DFT results

SevenNet-l3i5 (machine-learned potential) run on Pb4SSe2Te (R3m), R3m order with 30% unlike pairs finished: ΔH_f = -0.52 eV/atom
DFT (LDA) run on Co2Cu3Ni (P3m1) finished: DOS near E_F (about ±0.2 eV) = 0.975 states/eV per atom, spin polarization P close to the Fermi level = -62.62 %, highest spin moment of any atom = 1.556 μB
DFT-HSE06 run on Ge6Li (Cmcm) finished: ΔH_f = 0.08 eV/atom
PBEsol+DMFT run on ScMnGa (P4/nmm) finished: max. long-lived d moment (PM state) = 2.453 μB, instantaneous d-shell moment (maximum over sites) = 2.944 μB
DFT-PBEsol run on AgAlMo8Nb4Ti2 (C2/m), -1.6% uniaxial strain along [100] finished: V/N = 15.8 A^3/atom
B3PW91 run on LaTaN2O (Fmmm), +1% biaxial strain in the (100) plane finished: calculated min. direct gap = 2.004 eV [measured: unstrained LaTaN2O (alloy, Imma): band gap 2.0 eV (optical measurement)]
DFT-PBEsol run on AuInSb4Sn4 (P2), at 6 GPa finished: calculated bandgap energy = 0.00 eV
DFT-r2SCAN run on trinickel carbide (Ni3C) (Pnma) finished: V/N = 9.1 A^3/atom
DFT-PBEsol run on Ga6PAs5 (C2), +3% uniaxial strain along [100] finished: V/N = 22.5 A^3/atom
DFT-r2SCAN run on SiSe (Cmc21) finished: calculated min. direct gap = 0.790 eV
PET-OMat-S (machine-learned potential) run on GaLi3Te4 (I-42m) finished: ΔH_f = -0.52 eV/atom
DFT-r2SCAN run on AsGaRh5 (P4/mmm) finished: ΔH_f = -0.31 eV/atom
DFT-HSE06 run on Ag2S2SnTe (Cmc21) finished: calculated bandgap energy = 1.20 eV
DFT-HSE06 run on In3Bi3Te5Se (Cm) finished: calculated bandgap energy = 0.56 eV
DFT-PBEsol run on VCuCd2 (P4/mmm), on the lattice of VCuGa2 finished: mean NN distance = 2.626 Å, mean Cd-site bond distance (CN = 12) = 2.654 Å
vdW-DF run on TiPt6Sn (P4/mmm) finished: V/N = 16.9 A^3/atom
SOGGA run on C5FeO5 (C2/c), at 6 GPa (remark: doubtful) finished: directionally averaged hole effective mass (harmonic mean) = 3.143 m0
optB86b-vdW run on ytterbium(II) selenide (YbSe) (Pm-3m) (remark: without LO-TO splitting) finished: ω_max(Γ) = 88 cm⁻¹
HSEsol run on BiCeTe (P4/nmm), -4.5% biaxial strain in the (100) plane finished: highest spin moment of any atom = 0.986 μB
DFT-r2SCAN run on ZnInPO (Pmc21), -2.25% uniaxial strain along [100] finished: a-axis lattice constant = 3.799 Å, b lattice parameter = 6.266 Å, cell parameter along the c axis = 5.942 Å, theoretical density = 5.334 g/cm^3, mean NN distance = 2.153 Å, minimum distance from P to its nearest neighbors = 2.286 Å
DFT-HSE06 run on InNi12Si3 (P4/mmm) finished: V/N = 10.9 A^3/atom
DFT-PBEsol run on AgLiP2Sr2 (P-6m2) (remark: doubtful) finished: static dielectric constant = 24.0
OFR2 run on C2GeSnTa2 (I-4m2) finished: DOS near E_F (about ±0.2 eV) = 0.815 states/eV per atom
DFT-r2SCAN run on NiPt (R-3m), spins alternating (11-20) planes finished: DOS near E_F (about ±0.4 eV) = 1.131 states/eV per atom, highest spin moment of any atom = 0.771 μB [measured: Ni0.5Pt0.5 (alloy, Fm-3m): ordered moment 0.28 μB (for Ni, magnetic diffuse neutron scattering)]